Computed values

| formula | space group | case | method | remark | result | experiment |
|---|---|---|---|---|---|---|
| TaCo3 (0001) surface | R-3m, rhombohedral | 4.1 Å thick film | DFT-PBEsol | - | density of states within about 0.2 eV of the Fermi energy 0.926 states/eV per atom; degree of spin polarisation around EF -57.26 %; highest spin moment of any atom 1.031 μ_B | - |
| NiCu2Al | F-43m, cubic | - | DFT-PBEsol | - | density of states within about 0.2 eV of the Fermi energy 0.398 states/eV per atom; average electron speed at the Fermi level 8.105 10⁵ m/s; Voigt–Reuss–Hill shear modulus 40.95 GPa; Young's modulus (Voigt–Reuss–Hill average) 113.7 GPa; elastic constant C11 172.3 GPa; elastic constant C12 167.5 GPa | - |
| CoSi | - | (110) film, about 10 Å thick | WC | - | density of states within about 0.2 eV of the Fermi energy 0.630 states/eV per atom; degree of spin polarisation around EF -0.84 %; highest spin moment of any atom 0.589 μ_B | - |
| Mn2Fe3 (100) surface | C2/m, monoclinic | 6.9 Å thick film | DFT (LDA) | doubtful | density of states within about 0.2 eV of the Fermi energy 1.711 states/eV per atom | - |
| ScRu | - | (110)-oriented film, thickness ≈ 9 Å, Ti substituted for the outermost Sc | DFT-PBE | - | density of states within about 0.2 eV of the Fermi energy 0.860 states/eV per atom | - |
| α-NiS | P63/mmc, hexagonal | - | DFT-PBEsol | - | density of states within about 0.2 eV of the Fermi energy 0.621 states/eV per atom | - |
| PdSn | - | (010)-oriented film, thickness ≈ 8 Å, Ag substituted for the outermost Pd | DFT (LDA) | - | density of states within about 0.2 eV of the Fermi energy 0.436 states/eV per atom | - |
| NbSiAs (100) surface | P4/nmm, tetragonal | 13.9 Å thick film | DFT-PBEsol | - | density of states within about 0.2 eV of the Fermi energy 0.378 states/eV per atom | - |
| GdN | Fm-3m | - | DFT-PBE | - | density of states within about 0.2 eV of the Fermi energy 0.053 states/eV per atom; degree of spin polarisation around EF 81.92 %; highest spin moment of any atom 6.940 μ_B | GdN (Fm-3m): ordered moment = 7 μB (film, 79.4 nm, for Gd, SQUID saturation magnetisation) |
| θ-Al2Cu (101) surface | - | 5.6 Å thick film | DFT (LDA) | - | density of states within about 0.2 eV of the Fermi energy 0.309 states/eV per atom | - |
| NiFe (11-20) surface | P-6m2, hexagonal | 7.4 Å thick film | DFT-PBEsol | - | density of states within about 0.2 eV of the Fermi energy 1.064 states/eV per atom; highest spin moment of any atom 2.945 μ_B | - |
| Ti2CN (10-10) surface | P-3m1, trigonal | 10.4 Å thick film | DFT-PBE | - | density of states within about 0.2 eV of the Fermi energy 0.575 states/eV per atom | - |
| GeIn2Te4 | R-3m, rhombohedral | - | optB88-vdW | - | density of states within about 0.2 eV of the Fermi energy 0.230 states/eV per atom | - |
| Ti2Ni2GeSi | P21/m | (010) surface, 7.3 Å film | r²SCAN+rVV10 | - | density of states within about 0.2 eV of the Fermi energy 0.902 states/eV per atom | - |
| Mg | Fm-3m | - | PBEsol+D3(BJ) | - | density of states within about 0.2 eV of the Fermi energy 0.480 states/eV per atom; average electron speed at the Fermi level 10.86 10⁵ m/s | - |
| TaMo | - | (010)-oriented film, parent-cubic {110} orientation, thickness of about 9 Å, with replacement of the outermost tantalum by tungsten | DFT-r2SCAN | - | density of states within about 0.2 eV of the Fermi energy 0.696 states/eV per atom | - |
| AgIn | - | (100)-oriented film, ~12 Å thick ({101} of the parent tetragonal lattice) | DFT-PBE | doubtful | density of states within about 0.2 eV of the Fermi energy 0.348 states/eV per atom | - |
| Zr3Ru3VSi2 (10-10) surface | P-62m, hexagonal | 17.2 Å thick film | DFT-PBE | - | density of states within about 0.2 eV of the Fermi energy 0.791 states/eV per atom | - |
| PdNiGe2 | Pmn21 | (100) surface, 7.1 Å film | DFT-PBE | - | density of states within about 0.2 eV of the Fermi energy 0.481 states/eV per atom | - |
| AuBi2 | - | (111)-oriented film, thickness ≈ 8 Å, Ag substituted for the outermost Bi | r²SCAN+rVV10 | - | density of states within about 0.2 eV of the Fermi energy 0.437 states/eV per atom | - |
| Heusler LiNi2Sn (110) surface | - | 8.5 Å thick film | DFT (LDA) | - | density of states within about 0.2 eV of the Fermi energy 0.558 states/eV per atom | - |
| ReRh | - | (110) film, about 10 Å thick ({100} on the underlying cubic axes) | DFT-PBE | - | density of states within about 0.2 eV of the Fermi energy 1.240 states/eV per atom | - |
| ε-TaN (10-11) surface | P-62m, hexagonal | 4.9 Å thick film | DFT-PBE | - | density of states within about 0.2 eV of the Fermi energy 0.316 states/eV per atom | - |
| Ru3RhCo2Al6 (100) surface | P2/m, monoclinic | 18.6 Å thick film | DFT-r2SCAN | - | density of states within about 0.2 eV of the Fermi energy 0.549 states/eV per atom | - |